Calculated properties

At the GW (G0W0 from r2SCAN) level, CuPt-ordered Ga₂AsP shows a calculated smallest valence-to-conduction band separation at the same k-point of 2.04 eV, a renormalisation factor Z at the valence-band maximum of 0.78, a Z_CBM of 0.79, a calculated electronic band gap Eg with SOC included of 1.95 eV and a calculated direct band gap with SOC of 1.95 eV. As measured, Ga2AsP (alloy, F-43m) has a band gap of 2.0 eV (300 K). As measured, GaP0.5As0.5 (alloy, F-43m) has a smallest direct gap of 2.04 eV (polycrystal, 1e+17 carriers per cm³, 300 K, electroreflectance).

According to HSE06 hybrid DFT, Sr8RuIr3O16 [I-4] has a calculated smallest valence-to-conduction band separation at the same k-point of 1.21 eV.

At the HSE06 hybrid DFT level, PaCrCl₆ [C2/m] shows a calculated smallest valence-to-conduction band separation at the same k-point of 2.81 eV.

According to HSE06 hybrid DFT, UK₃I₂Cl₆ [C2/m] has a calculated smallest valence-to-conduction band separation at the same k-point of 1.68 eV.

According to HSE06 hybrid DFT, BaGdCuO2(BO3) [P4bm] has a calculated smallest valence-to-conduction band separation at the same k-point of 3.74 eV.

According to HSE06 hybrid DFT, caesium metagermanate (Cs₂GeO₃) [P2₁/c] has a calculated smallest valence-to-conduction band separation at the same k-point of 4.78 eV and a calculated electronic band gap Eg with SOC included of 4.78 eV.

According to r2SCAN+rVV10, C₁₂H₁₂Br₂N₂Zn [P1̄] has a calculated smallest valence-to-conduction band separation at the same k-point of 3.78 eV.

According to HSE06 hybrid DFT, InAlB₂O₆ [R3̄] has a calculated smallest valence-to-conduction band separation at the same k-point of 6.06 eV and a calculated electronic band gap Eg with SOC included of 6.01 eV.

At the r2SCAN+rVV10 level, C₈H₁₆N₂O₆ [P2₁/c] shows a calculated smallest valence-to-conduction band separation at the same k-point of 3.45 eV.

At the r2SCAN+rVV10 level, C₁₂H₁₂N₄NiO₄ [Fddd] shows a calculated smallest valence-to-conduction band separation at the same k-point of 2.49 eV.

At the HSE06 hybrid DFT level, AuMnAg₂Cl₆ [P1] shows a calculated smallest valence-to-conduction band separation at the same k-point of 0.20 eV.

According to HSE06 hybrid DFT, Rb₃AsF₆ [R3] has a calculated smallest valence-to-conduction band separation at the same k-point of 6.46 eV and a calculated electronic band gap Eg with SOC included of 6.44 eV.

At the HSE06 hybrid DFT level, SmNdGeI₂ [P3m1] (remark: 4f levels left out) shows a calculated smallest valence-to-conduction band separation at the same k-point of 0.72 eV.

At the r2SCAN+U level, SnHfMn₂O₆ [R3] shows a calculated smallest valence-to-conduction band separation at the same k-point of 2.78 eV and a calculated electronic band gap Eg with SOC included of 2.68 eV.

At the HSE06 hybrid DFT level, caesium thorate (Cs₂ThO₃) [C2/m] shows a calculated smallest valence-to-conduction band separation at the same k-point of 4.41 eV, a calculated electronic band gap Eg with SOC included of 4.24 eV and a calculated direct band gap with SOC of 4.30 eV.

According to HSE06 hybrid DFT, Co₃K₂O₆ [C2] has a calculated smallest valence-to-conduction band separation at the same k-point of 2.88 eV.